Calculated properties

CsAu(OH)2 in P1 by hybrid DFT (HSE06) → calculated bandgap 4.8 eV
Cd$_{2}$P$_{2}$Se$_{6}$ in R$\bar{3}$ by HSE06+D3 → calculated bandgap 2.3 eV [lab value: band gap = 2.29 eV]
KAlGe in P4/nmm by DFT (r2SCAN) → calculated bandgap 0.0 eV
V6RhGa in Pm-3 by DFT (r2SCAN) → calculated bandgap 0.0 eV
Cd$_{2}$SbP$_{2}$Br in C2/c by r2SCAN+rVV10 → calculated bandgap 1.6 eV
CdRb$_{2}$Br$_{4}$ in I4/mmm by hybrid DFT (HSE06) → calculated bandgap 3.5 eV
Cu2CdO2 in I41/amd by hybrid DFT (HSE06) → calculated bandgap 1.4 eV
InSiHS in P$\bar{3}$m1 by DD-RSH-CAM with spin-orbit coupling → calculated bandgap 1.9 eV